Computed values

Crystal; Space group; System; Functional; Remark; Result; observed
LiFeBr2I2; C2, monoclinic; -; r2SCAN; -; magnetic moment per atom 0.00 μB per atom; -
Ti3CoS6; R-3, rhombohedral; -; PET-OMat-S (machine-learned potential); -; V/N 16.7 Å^3/atom; -
MgCd5S6; C222; -; r2SCAN; -; electron effective mass 0.18 mₑ; -
C4Cl6Ge2O4Ru; P21/c, monoclinic; -; rVV10; -; calculated minimum direct band gap 2.880 eV; -
SrFeN2; Cmce; -; vdW-DF-cx; -; calculated band gap Eg 0.00 eV; -
Sr4N2HBr; R-3m, rhombohedral; -; LAK; doubtful; mh* (harmonic average over directions) 5.344 mₑ; -
cadmium diarsenide (CdAs2); I4122, tetragonal; -; LDA; -; median energy of optical transitions 2.652 eV; -
silicon(IV) sulfide (SiS2); I4/mcm, tetragonal; -; HSE06+D3; -; calculated band gap Eg 4.19 eV; -
RbCoO6Br; P312; -; PBEsol; -; V/N 14.3 Å^3/atom; -
Rb2SI4; I4/mmm; on the lattice of Rb2SBr4; r2SCAN; -; electron effective mass 0.33 mₑ; -
Pb2SnHgTe4; R-3m; -; SevenNet-0 (machine-learned potential); without LO-TO splitting; highest Γ-point phonon frequency 134 cm^-1; -
Mg3Y2Co2; C2/m, monoclinic; -; PBEsol+DMFT; -; "maximum long-time d-shell magnetic moment in the paramagnetic phase 0.247 μB; max. d-shell μ_inst 1.419 μB; quasiparticle mass renormalisation 1.300"; -
SiNH6F; R3m, rhombohedral; -; HSE06+BSE; -; "lowest direct exciton binding energy 1.247 eV; lowest optically allowed excitonic transition energy 5.631 eV; strong-absorption onset (α = 10 μm⁻¹) 5.584 eV; reflectance at 589 nm 5.792 %; RI at 589 nm 1.634"; -
Os4Al; I4/m, tetragonal; lattice fixed to that of Fe4Al; r2SCAN; -; average DOS within approximately ±0.2 eV of the Fermi level 0.691 states/eV per atom; -
Ni3In2Se2; R-3m, rhombohedral; -1% uniaxial strain parallel to [1-100]; PBEsol; -; V/N 16.6 Å^3/atom; -
TaCu2; Immm, orthorhombic; -; BEEF-vdW; -; V/N 14.3 Å^3/atom; -
dipotassium cyanamide (K2CN2); I4/mmm, tetragonal; -; SevenNet-0 (machine-learned potential); -; "elastic modulus C11 20.93 GPa; elastic modulus C12 28.99 GPa; elastic modulus C13 14.16 GPa; elastic modulus C33 21.31 GPa; elastic modulus C44 -2.17 GPa"; -
carbon dioxide phase I; -; -; HSE06+D3; -; calculated minimum direct band gap 8.562 eV; -
platinum monogermanide (PtGe); P63/mmc, hexagonal; -; TM; doubtful: the cell isn't fully relaxed; heat of formation -0.42 eV per atom; PtGe (Pnma): formation enthalpy = -90.79 kJ/mol (direct synthesis calorimetry)
Cu4CdHgSn2Se4Te4; Amm2; on the lattice of Cu4ZnHgSn2Se4Te4; PBEsol; -; calculated band gap Eg 0.00 eV; -
BaPtS3; P63/mmc, hexagonal; -; HSE06; doubtful: it includes the strain energy of another functional's geometry; heat of formation -1.11 eV per atom; -
Ba4Sn3O10; I4/mmm, tetragonal; -; SevenNet-0 (machine-learned potential); -; bulk modulus K 113 GPa; -
TeS3O8; C2; -; SCAN+rVV10; -; mh* (harmonic average over directions) 3.481 mₑ; -
C2H6Cl5SeTa; Cmc21, orthorhombic; shear strain of +1.12% between the [001] and [100] directions; PBE0; doubtful: the cell may not be fully relaxed; calculated band gap Eg 3.97 eV; -
Co5Ge3; Cmmm, orthorhombic; biaxially strained by -1.2% in the (010) plane; PBEsol+DMFT; -; "maximum long-time d-shell magnetic moment in the paramagnetic phase 0.388 μB; max. d-shell μ_inst 1.431 μB; quasiparticle mass renormalisation 1.589"; -
InAl7N2Sb6; Pmm2; -; PET-OMAD-S (machine-learned potential); -; wavenumber of the lowest-lying optical phonon at the Brillouin zone centre (negative if imaginary) -190.2 cm^-1; -
ordered AlZrSe1.5S1.5; Pm, monoclinic; -; r2SCAN; -; "volumetric mass density 4.436 g cm⁻³; average nearest-neighbor distance 2.517 Å; lattice constant a 6.363 Å; b lattice parameter 6.058 Å; unit cell dimension c 6.378 Å; β (conventional cell) 119.9 degrees"; -
SrHgF4; Cmcm, orthorhombic; -; PET-MAD-S 1.6 (machine-learned potential); -; V/N 18.1 Å^3/atom; -
Ni2Pd2Au3In2; P-1, triclinic; P-1 atomic arrangement with 43% mixed pairs; HSEsol+SOC; -; average DOS within approximately ±0.4 eV of the Fermi level 0.294 states/eV per atom; -
C4H4Br2; P-1, triclinic; lattice fixed to that of C4H4I2; DD-RSH-CAM; -; calculated minimum direct band gap 6.096 eV; -
C14H24N2NiO15P4; C2/c, monoclinic; biaxially strained by +2% in the (001) plane; HSE06; -; magnetic moment per atom 0.03 μB per atom; -
Rb3Cl2Br; P-3m1, trigonal; -; PBEsol; doubtful; mh* (harmonic average over directions) 2.354 mₑ; -